Task: estimate the r²SCAN+rVV10 result for WTiSe4 (Cmmm).
Answer: D(E) averaged from about 0.2 eV below to about 0.2 eV above E_F 0.728 states/eV per atom

Q: What does hybrid DFT (HSE06) give for Sr7Bi3O2 (strontium bismuth oxide) (No. 139)?
A: The D(E) averaged from about 0.4 eV below to about 0.4 eV above E_F is 0.342 states/eV per atom.

Q: What does PBEsol+SOC give for the Sc-Ir-Co compound Sc4IrCo3 (No. 123) (remark: doubtful: the average over energy may be far from the value at the Fermi level itself, and can even change the other way)?
A: The D(E) averaged from about 0.2 eV below to about 0.2 eV above E_F is 0.431 states/eV per atom.

Task: estimate the hybrid DFT (HSE06) result for Ta2NbGa2 (P4/mbm) (remark: without LO-TO splitting).
Answer: highest phonon wavenumber at q = 0 (without LO–TO splitting) 309 cm^-1

Task: estimate the DFT-PBEsol result for UNi6Ge6 (uranium nickel germanide) (No. 191).
Answer: incompressibility 162 GPa

Q: What does PBE0 give for NaCu2VS4 (sodium copper vanadium sulfide) (No. 111) (lattice parameters set to NaCu2VSe4 values)?
A: The computed direct band gap is 2.963 eV.

Q: What does r²SCANh give for BaNiO2 (barium nickel oxide) (No. 152) (moments aligned in the same direction)?
A: The maximum local spin moment is 1.651 Bohr magnetons.

Task: estimate the hybrid DFT (HSE06) result for BaPbTiNbO6 (No. 139) (at a pressure of 1.5 GPa).
Answer: D(E) averaged from about 0.4 eV below to about 0.4 eV above E_F 0.184 states/eV per atom

Q: What does DFT-PBEsol give for Sc2Au2Zn3 (C2/m) (+1.2% biaxial strain in the (100) plane)?
A: The D(E) averaged from about 0.2 eV below to about 0.2 eV above E_F is 0.499 states/eV per atom, the strain energy per atom is 1.940 meV per atom and the avg. in-plane stress (+ = tension) is 1.659 GPa.

Q: What does MVS give for CuAuAl2Te4 (copper gold aluminum telluride) (No. 82) (at a pressure of 2 GPa)?
A: The electron effective mass is 0.40 mₑ.

Task: estimate the DFT-PBEsol result for BaAu2P4 (barium gold phosphide) (No. 70) (at a pressure of 6 GPa).
Answer: atomic volume 20 A^3/atom
Experiment gives BaAu2P4 (Fddd) at ambient pressure a volume of 22.54 Å³/atom (293 K, diffraction).

Q: What does LAK give for CrSn2O6 (P42/mnm)?
A: The computed band gap is 0.5 eV.

Task: estimate the MACE-MPA-0+D3(BJ) (machine-learned potential) result for C5H5N3O (No. 2) (at a pressure of 2 GPa).
Answer: atomic volume 9 A^3/atom
Experiment gives C5H5N3O (P-1) at ambient pressure a volume of 9.55 Å³/atom (10 K, diffraction).

Q: What does hybrid DFT (HSE06) give for Mg4SeSTe2 (No. 39)?
A: The computed direct band gap is 3.083 eV.

Task: estimate the DFT (LDA) result for the Sc-Ta-Fe compound Sc2TaFe (No. 44).
Answer: atomic volume 17 A^3/atom

Task: estimate the HSEsol result for RbK5P2 (rubidium potassium phosphide) (No. 156) (remark: doubtful).
Answer: hole eff. mass (directional harmonic avg.) 1.554 mₑ